Simulation summary

Formula & Space group & System & Functional & Atomic volume [Å³ per atom] & observed \\
\hline
ScAu2FeO4 & C2/m & - & SevenNet-0 (machine-learned potential) & 13.6 & - \\
orthorhombic WRe & Cmmm, orthorhombic & (100) biaxial strain, ε = -2% & DFT-PBEsol & 14.9 & - \\
orthorhombic CoFe & Cmmm, orthorhombic & - & DFT-PBE & 11.5 & CoFe (Pm-3m): volume = 11.66 Å³/atom (diffraction) \\
trigonal Te & P3121 & -1.5% uniaxial strain along [11-20] & DFT-PBEsol & 31.8 & unstrained Te (P3121): volume = 33.94 Å³/atom (diffraction) \\